Computed values

According to r2SCAN, Mn<sub>3</sub>Se<sub>4</sub> (space group Fd-3m, no. 227) has a mean atomic volume of 22.1 Å³ per atom.
According to r2SCAN+D3(BJ), BiN<sub>2</sub>F<sub>5</sub> (space group Immm, no. 71) (ε<sub>biax</sub> = +1.5% in the (100) plane) has a mean atomic volume of 17.5 Å³ per atom.
According to HSE06+D3, C<sub>8</sub>H<sub>12</sub>S<sub>4</sub> (space group P-1, no. 2) has a mean atomic volume of 11.5 Å³ per atom.
At the PBEsol level, La<sub>3</sub>LuSc<sub>2</sub>O<sub>9</sub> (space group P3m1, no. 156) (ε<sub>biax</sub> = -3% in the (0001) plane) shows a mean atomic volume of 13.4 Å³ per atom.
According to WC, cuprous phosphide (space group Pm-3m, no. 221) has a mean atomic volume of 20.4 Å³ per atom. When Cu3P (P63cm) is measured, the volume is 12.61 Å³/atom (diffraction).
At the PBEsol level, Hf<sub>2</sub>FeSi<sub>2</sub> (space group C2/m, no. 12) shows a mean atomic volume of 15.2 Å³ per atom.
According to PET-OMAD-S (machine-learned potential), Pt<sub>5</sub>AlGe (space group P4/mmm, no. 123) has a mean atomic volume of 15.3 Å³ per atom.
According to optB88-vdW, cubic perovskite lead hafnate has a mean atomic volume of 14.1 Å³ per atom. In the lab, PbHfO3 (Pbam) shows a volume of 13.97 Å³/atom (diffraction).
At the r2SCAN level, V<sub>6</sub>WFe (space group P4/mmm, no. 123) shows a mean atomic volume of 13.1 Å³ per atom.
At the LDA level, Pb<sub>3</sub>ZnSeTe<sub>3</sub> (space group P3m1, no. 156) shows a mean atomic volume of 36.1 Å³ per atom.
According to PBEsol, BaRhO6I (space group P312) (remark: doubtful: two programs disagree under PBEsol) has a mean atomic volume of 15.5 Å³ per atom.
At the PET-MAD-S 1.6 (machine-learned potential) level, Mg<sub>2</sub>AgBr<sub>5</sub> (space group Cmcm, no. 63) shows a mean atomic volume of 27.7 Å³ per atom.
At the PBEsol+D3(BJ) level, CsAgBr<sub>2</sub> (space group P4/nmm, no. 129) shows a mean atomic volume of 32.0 Å³ per atom. When CsAgBr2 (Cmcm) is measured, the volume is 33.86 Å³/atom (diffraction).
At the SevenNet-l3i5 (machine-learned potential) level, VCrP (space group P-31m) (remark: doubtful: it relaxed to a cell whose proportions differ from the given one's by over 8%) shows a mean atomic volume of 13.6 Å³ per atom.
According to PET-OMat-S (machine-learned potential), CaLaAuSSe2 (space group Cmcm) has a mean atomic volume of 25.1 Å³ per atom.
At the r2SCAN level, In7Sn5 (space group Pmm2) shows a mean atomic volume of 26.9 Å³ per atom.
At the r2SCAN level, Mo<sub>3</sub>Al<sub>4</sub> (space group I4/mmm, no. 139) shows a mean atomic volume of 15.2 Å³ per atom.
At the r2SCAN level, Zr<sub>2</sub>P<sub>2</sub>Te (space group Immm, no. 71) shows a mean atomic volume of 25.4 Å³ per atom.
At the MACE-MPA-0 (machine-learned potential) level, YLuNi2In4 (space group Amm2) shows a mean atomic volume of 20.5 Å³ per atom.
According to r2SCAN+D3(BJ)-ATM, Cu<sub>4</sub>Si (space group I4/m, no. 87) (uniaxial [110] strain of +1%) has a mean atomic volume of 11.5 Å³ per atom.
At the PBEsol level, BaTa<sub>2</sub>Se<sub>2</sub>S<sub>4</sub> (space group Cm, no. 8) shows a mean atomic volume of 27.1 Å³ per atom.
At the rVV10 level, C<sub>18</sub>H<sub>16</sub>S<sub>2</sub> (space group P2<sub>1</sub>/c, no. 14) (at 1.5 GPa) shows a mean atomic volume of 9.0 Å³ per atom. When C18H16S2 (P21/c) at ambient pressure is measured, the volume is 10.58 Å³/atom (300 K, diffraction).
At the SevenNet-0 (machine-learned potential) level, Ti<sub>3</sub>Co<sub>3</sub>GeSi<sub>2</sub> (space group P-6, no. 174) (uniaxial [0001] strain of +1.5%) shows a mean atomic volume of 13.3 Å³ per atom.
At the PBEsol level, ordered Na<sub>0.5</sub>Li<sub>0.5</sub>PbCl<sub>3</sub> (space group R3, no. 146) shows a mean atomic volume of 26.1 Å³ per atom.